First-principles data

We ran vdW-DF on GaB₇N₈ in Imm2 (remark: doubtful: it includes the strain energy of another functional's geometry) and found that its E_form is -1.00 eV atom⁻¹. When InBGaAl₂As₅ in R3m is calculated with PBE (remark: doubtful: it includes the strain energy of another functional's geometry), the E_form is -0.13 eV atom⁻¹. We ran r2SCAN on baddeleyite-type TiO2 in P21/c (remark: doubtful: it includes the strain energy of another functional's geometry) and found that its E_form is -3.29 eV atom⁻¹. Experiment gives TiO2 (P42/mnm) a formation enthalpy of -943.9 kJ/mol, or -3.261 eV/atom (298 K, CODATA review of thermochemical data). We ran r²SCAN+D3(BJ) on MgTiO3 in P4mm and found that its E_form is -3.04 eV atom⁻¹. As measured, MgTiO3 (R-3) has a formation enthalpy of -1570 kJ/mol (298 K, Kubaschewski's thermochemical tables). We ran PET-MAD-S 1.6 (machine-learned potential) on GaAlBN3 in P3m1 and found that its E_form is -0.90 eV atom⁻¹. When SnSi₄Ge₅ in I4̄ is calculated with optB86b-vdW (remark: doubtful: it includes the strain energy of another functional's geometry), the E_form is 0.05 eV atom⁻¹. We ran PBEsol on Mg₃Hg₃S₅Se in P3m1 and found that its E_form is -0.79 eV atom⁻¹. We ran revPBE+D3(BJ) on Ga2SeS in P-6m2 and found that its E_form is -0.65 eV atom⁻¹.